| crystal | space group | case | method | remark | result | experiment |
|---|---|---|---|---|---|---|
| SnSi₂O₆ | C2, No. 5 | - | DFT (PBE) | without LO-TO splitting | ω_max(Γ) 1057 cm-1 | - |
| Lu-Y-Os-Mg compound LuYOsMg | F4̄3m, No. 216 | uniaxial strain ∥ [110]: +0.8% | PET-OMat-S (machine-learned potential) | - | energy difference ΔE with respect to the unstrained lattice 0.341 meV/atom; uniaxial stress (tension positive) 0.641 GPa | - |
| PbZrO₂Se | P4/mmm, No. 123 | at p = 5 GPa | HSE03 | - | computed band-gap energy 1.26 eV | - |
| ordered Ga₀.₅Al₀.₅N | P3m1, No. 156 | - | DFT-LDA | - | cell volume per atom 10.7 Å3/atom | - |
| rhenium platinum sulfide (RePtS₄) | P2/m, No. 10 | - | DFT-LDA | - | minimum optical phonon frequency ω_min at the Γ point (imaginary modes negative) 102.7 cm-1 | - |
| ordered Zn₀.₅Hg₀.₅I₂ | P4̄m2, No. 115 | uniaxial strain ∥ [100]: -1.6% | DFT-LDA | - | cell volume per atom 35.7 Å3/atom | - |
| Ag₂FBr | Amm2, No. 38 | - | optB88-vdW | - | computed band-gap energy 0.00 eV | - |
| ordered W₀.₂₅Mo₀.₇₅Se₂ | Pmm2, No. 25 | applied [100]–[010] shear of +1.2% | PBEsol0 | - | computed minimum direct band gap 2.211 eV | - |
| yttrium ruthenium silicide (YRu₃Si₂) | P6/mmm, No. 191 | under biaxial strain of -0.5% in the (112̄0) plane | MACE-MPA-0 (machine-learned potential) | - | energy difference ΔE with respect to the unstrained lattice 0.669 meV/atom; average in-plane normal stress (+ tensile, − compressive) -1.322 GPa | - |
| ditungsten carbide (W₂C) | Pnnm, No. 58 | - | revTPSS | - | electronic DOS in a window of about ±0.2 eV centered on the Fermi energy 0.500 states/eV per atom; energy difference ΔE with respect to the P3̄1m phase -13.11 meV/atom | - |
| natrite (sodium carbonate) | - | uniaxial strain ∥ [001]: +2% | mBJ | - | effective mass of electrons 3.42 m_0 | - |
| LiAgF2 | R-3m | - | DFT (PBE) | - | cell volume per atom 12.6 Å3/atom | - |
| vanadium tin sulfide (VSnS₄) | P3m1, No. 156 | - | PBE+D3(BJ) | - | cell volume per atom 19.9 Å3/atom | - |
| hydrogen (H) | Cmce, No. 64 | - | rev-vdW-DF2 | - | density ρ 0.141 g/cm3; mean NN distance 0.751 Å; minimum pair distance r_min around H sites 0.751 Å | H2 (solid, P63/mmc): density = 0.088 g/cm³ |
| ordered Ga₀.₆Al₀.₄N | I4̄m2, No. 119 | - | DFT (PBEsol) | - | directional harmonic mean hole mass ⟨1/m_h*⟩⁻¹ 0.504 m_0 | - |
| calcium zinc phosphide (Ca₃Zn₄P₄) | Immm, No. 71 | - | PET-OMAD-S (machine-learned potential) | without LO-TO splitting | ω_max(Γ) 320 cm-1 | - |
| Cs₃Cl₂Br | Immm, No. 71 | -3.6% strain along the [100] axis, no transverse cell relaxation | vdW-DF-cx | doubtful | directional harmonic mean hole mass ⟨1/m_h*⟩⁻¹ 1.652 m_0 | - |
| tetragonal WSi2 | I4/mmm | -0.75% uniaxial strain along [100] | optB88-vdW | - | cell volume per atom 13.7 Å3/atom | unstrained WSi2 (I4/mmm): volume = 13.48 Å³/atom (diffraction) |
| ordered In₀.₅Ga₀.₅Se | - | 2D form, ε_yy = +1.6%, other strain components zero, y in-plane and ⊥ shortest lattice vector | SCAN | doubtful | valence band maximum below the vacuum level 6.05 eV | - |
| HfTaS₂Te₂ | - | 2D form | DFT-LDA | - | electronic DOS in a window of about ±0.2 eV centered on the Fermi energy 0.526 states/eV per atom | - |
| tantalum tin telluride (TaSnTe₄) | - | 2D form | PET-OMat-S (machine-learned potential) | - | formation enthalpy -0.23 eV/atom | - |
| iron gallium oxide (Fe₃GaO₆) | R3, No. 146 | under biaxial strain of -0.5% in the (0001) plane | DFT (PBE) | doubtful | computed band-gap energy 0.53 eV | - |
| barium tin hafnium oxide (Ba₃SnHf₂O₉) | P4/mmm, No. 123 | - | DFT (r2SCAN) | - | elastic modulus C13 89.51 GPa; elastic modulus C33 325.0 GPa; elastic modulus C44 100.3 GPa | - |
| Ru₂Co₅Ge₂Si₂ | P3m1, No. 156 | - | MACE-MPA-0 (machine-learned potential) | - | formation enthalpy -0.18 eV/atom | - |
| ordered Ga₀.₇₅Al₀.₂₅P | R3m, No. 160 | applied [11̄00]–[112̄0] shear of +2.25% | PET-OMat-S (machine-learned potential) | - | energy difference ΔE with respect to the unstrained lattice 1.686 meV/atom; shear stress τ 1.166 GPa | - |
| Gd-Pd-Bi compound Gd₂Pd₂Bi | P4/mbm, No. 127 | - | PBE+U | - | a-axis lattice constant 7.832 Å; c 3.878 Å | - |
| rutile-type calcium bromide | - | - | GW (G₀W₀@LDA) | - | computed minimum direct band gap 6.608 eV | - |
| ordered Ti₀.₅Zr₀.₅S₂ | P3m1, No. 156 | uniaxial strain ∥ [112̄0]: +1.5% | PET-MAD-S 1.6+D3(BJ) (machine-learned potential) | - | energy difference ΔE with respect to the unstrained lattice 1.835 meV/atom; uniaxial stress (tension positive) 1.851 GPa | - |
| sodium arsenide (NaAs) | P2₁2₁2₁, No. 19 | - | PBE0@PBE | doubtful: the cell may not be fully relaxed | computed band-gap energy 1.71 eV | - |
| chromium iron boride (CrFeB₂) | I4₁md, No. 109 | - | DFT (PBE) | - | cell volume per atom 8.2 Å3/atom | - |
| defect chalcopyrite zinc thiogallate | - | +1% strain along the [100] axis, no transverse cell relaxation | GLLB-SC | - | effective mass of electrons 0.25 m_0 | - |
| titanium orthosilicate (TiSiO₄) | Cmmm, No. 65 | under biaxial strain of -1% in the (001) plane | rigid-ion Morse (force field) | without LO-TO splitting | ω_max(Γ) 972 cm-1 | - |